When PtCu₅ (P4/mmm, tetragonal) is calculated with BEEF-vdW, the DOS within ~0.2 eV of EF is 0.343 states/eV per atom.
When ordered Ti₀.₇₅Zr₀.₂₅C (Cmmm, orthorhombic) is calculated with HSE06, the computed band-gap energy is 0.0 eV.
We ran PBEsol on Cs2KInF4 (Cm) and found that its isotropic shear modulus μ (Hill approximation) is 6.41 GPa, its Young's modulus (Voigt–Reuss–Hill average) is 17.23 GPa, its VRH Poisson's ratio is 0.344, its polycrystalline longitudinal sound velocity is 2.523 km s⁻¹ and its isotropic aggregate VS is 1.230 km s⁻¹.
When Zr₄Ti₂TaBi (Amm2, orthorhombic) is calculated with HSE06, the enthalpy of formation is 0.0 eV per atom.
We ran PBEsol on HfTi₂Ga₄ (Immm, orthorhombic) (at p = 4 GPa) and found that its volume per atom is 16 Å³/atom.
We ran MACE-MPA-0 (machine-learned potential) on Cs₂PtSb₂ (Cmcm, orthorhombic) and found that its isotropic shear modulus μ (Hill approximation) is 7.94 GPa, its Young's modulus (Voigt–Reuss–Hill average) is 20.66 GPa, its VRH Poisson's ratio is 0.300, its polycrystalline longitudinal sound velocity is 2.210 km s⁻¹, its isotropic aggregate VS is 1.181 km s⁻¹ and its elastic Debye temperature θD is 113.8 K.
We ran PBEsol on In5N4P (R3m) (+1% uniaxial strain along [11-20]) and found that its DOS within ~0.2 eV of EF is 0.061 states/eV per atom, its E_strain is 0.601 meV atom⁻¹ and its σ_uniaxial (tensile > 0) is 1.185 GPa.
We ran WC on NiAs-type MoN (P63/mmc) (+1.8% shear strain between [11-20] and [1-100]) and found that its DOS within ~0.2 eV of EF is 0.475 states/eV per atom and its ⟨vF⟩ is 6.852 10⁵ m/s.
When Ni₄Ag₃In₃ (P2/m, monoclinic) is calculated with HISS, the DOS within ~0.2 eV of EF is 0.314 states/eV per atom.
We ran GW (G0W0 from r2SCAN) on Sc4Ta2O11 (P-1) and found that its computed band-gap energy is 5.4 eV.
When In7As4Sb3 (R3) is calculated with HSE06, the computed band-gap energy is 0.3 eV.
We ran r2SCAN on Nb₄Mo₂Co₇ (R3m, rhombohedral) and found that its net magnetic moment μ is 0.7 μB per atom.
When L12 MnPt₃ is calculated with PBEsol, the bulk elastic modulus is 251 GPa.
When L12 TiCo₃ (Pm3̄m, cubic) (-3% (110) biaxial strain) is calculated with PBEsol, the net magnetic moment μ is 0.1 μB per atom.
When Gd₂BiO₂ (I4/mmm, tetragonal) (-1% (001) biaxial strain) is calculated with PBEsol, the volume per atom is 20 Å³/atom.
When Co₅Cu₃ (R3̄m, rhombohedral) is calculated with r2SCAN, the computed band-gap energy is 0.0 eV.
When Ba₃NaTa₄Ir₄ (I4mm, tetragonal) is calculated with SG4, the DOS within ~0.4 eV of EF is 0.790 states/eV per atom.
When Mg2ZnHgSe4 (Cm) (+1% uniaxial strain along [100]) is calculated with HSE06, the distance from Se to its farthest first-shell neighbor is 2.677 Å and the strain averaged over the two transverse directions is -0.300 %.
We ran PBEsol+D3(BJ) on Pb2Zn5S7 (R3m) and found that its volume per atom is 22 Å³/atom.
We ran HSE06 on Ag₃PS₄ (P4̄3m, cubic) and found that its computed band-gap energy is 0.9 eV. Experiment gives Ag3PS4 (Pmn21) a band gap of 2.43 eV (powder, diffuse reflectance).
We ran SCAN+rVV10 on Ca₃VN₃ (Cmcm, orthorhombic) and found that its computed minimum direct band gap is 1.265 eV.
We ran HSE06 on IrPd₂NiSi₄ (Pm, monoclinic) and found that its computed band-gap energy is 0.0 eV.
When tetradymite-type Bi₂Se₂Te (+4.5% (112̄0) biaxial strain) is calculated with DD-r2SCANH, the computed minimum direct band gap is 1.400 eV. In experiments on unstrained Bi2Se2Te (alloy, R-3m), the band gap is 0.25 eV (ARPES at 10-80 K).
When Co4PtAl5 (P4/mmm) (+0.8% biaxial strain in the (001) plane) is calculated with PBEsol, the volume per atom is 12 Å³/atom.
When TiNb3CN3 (R3m) (-1.5% biaxial strain in the (10-10) plane) is calculated with r2SCAN, the strain perpendicular to the (101̄0) plane is 1.155 %.
We ran r2SCAN on HfNbN (P4/nmm, tetragonal) and found that its DOS within ~0.2 eV of EF is 0.452 states/eV per atom, its isotropic shear modulus μ (Hill approximation) is 120.4 GPa, its Young's modulus (Voigt–Reuss–Hill average) is 305.6 GPa, its single-crystal elastic constant C11 is 359.7 GPa, its single-crystal elastic constant C12 is 125.0 GPa and its single-crystal elastic constant C13 is 153.4 GPa.
When FeRh₆Pd (Pmm2, orthorhombic) is calculated with PBEsol (remark: not the ground state), the volume per atom is 13 Å³/atom.
When Ag3NO4 (P-43m) is calculated with optPBE-vdW, the volume per atom is 14 Å³/atom.
When VMnCoPt (Pmmm, orthorhombic) is calculated with r2SCAN (remark: doubtful), the DOS within ~0.2 eV of EF is 0.552 states/eV per atom, the ⟨vF⟩ is 3.568 10⁵ m/s, the spin polarisation near the Fermi level is -79.69 %, the maximum site-projected spin moment is 3.511 Bohr magnetons and the orbital moment of the most magnetic element is 0.019 Bohr magnetons.
We ran PET-OMat-S (machine-learned potential) on CeNi2P2 (I4/mmm) (-0.8% biaxial strain in the (100) plane) and found that its volume per atom is 14 Å³/atom.
When Ag8Cu (P-3m1) is calculated with PBEsol, the enthalpy of formation is 0.0 eV per atom.
We ran PET-OMAD-S (machine-learned potential) on La₃Rh₂InGa₂ (Amm2, orthorhombic) and found that its volume per atom is 23 Å³/atom.